DFT results

* As<sub>3</sub>Ga<sub>2</sub>In [I-4m2], +2.4% biaxial strain in the (001) plane: PBE cell volume per atom 26 Å³/atom
* Hg2MnAlO5 [Ima2]: PBE+U cell volume per atom 13 Å³/atom
* Zr4C3N [R-3m]: PET-OMat-S (machine-learned potential) cell volume per atom 13 Å³/atom
* ErNbO4 [I-4m2]: MACE-MPA-0 (machine-learned potential) cell volume per atom 15 Å³/atom
* zinc-blende ZnS [F-43m]: Stillinger-Weber (force field) cell volume per atom 20 Å³/atom; vs expt.: volume = 19.78 Å³/atom (diffraction)
* EuNd<sub>2</sub>Pd<sub>5</sub>Sn<sub>5</sub> [C2/m]: PBE+U cell volume per atom 22 Å³/atom
* MgZn4O5 [I-4m2], -1.5% biaxial strain in the (100) plane: PBE cell volume per atom 12 Å³/atom
* Ta4AlSiC2 [Pm], at 20 GPa: PBEsol cell volume per atom 13 Å³/atom